DFT results

Formula & Symmetry & System & Theory & Remark & Result & experiment \\
\hline
KLiNbO$_6$Ta & C2 & - & MACE-MPA-0 (machine-learned potential) & - & mean atomic volume 14.6 Å³/atom & - \\
TiIr2NbO8 & Imm2 & - & PBEsol & - & density ρ 8.276 g/cm3; mean nearest-neighbour (NN) spacing 1.951 Å; unit cell dimension a 6.651 Å; unit-cell parameter b 6.740 Å; c 5.847 Å; avg. NN distance at the Ti site (6 neighbors) 1.976 Å & - \\
BiITe & - & sheet, strained +0.75% along both in-plane axes & PBE & doubtful & ionisation energy 5.71 eV & - \\
Fe$_3$Ta & Fm$\bar{3}$m & - & PBE & - & minimum optical phonon frequency ω$_{min}$ at the Γ point (imaginary modes negative) 200.3 cm^-1 & - \\
paraelectric LiNbO$_3$ & R$\bar{3}$c & external pressure of 1.5 GPa & PET-OMat-S (machine-learned potential) & - & mean atomic volume 10.9 Å³/atom & LiNbO3 (R-3c) at ambient pressure: volume 10.29 Å³/atom (diffraction) \\
SnSi2Ge3 & Imm2 & +1.2% biaxial strain in the (001) plane & GFN1-xTB (tight binding) & without LO-TO splitting & highest-frequency Γ mode without LO–TO splitting 344 cm^-1 & - \\
TaNb4N5 & Amm2 & -1.6% biaxial strain in the (001) plane & r2SCAN & - & average DOS within approximately ±0.2 eV of the Fermi level 0.075 states/eV per atom; strain energy 13.70 meV atom⁻¹; mean in-plane normal stress in the tension-positive convention -12.69 GPa & - \\
CNVW & R3m & +1% [0001] uniaxial strain & PBEsol & - & mean atomic volume 9.7 Å³/atom & - \\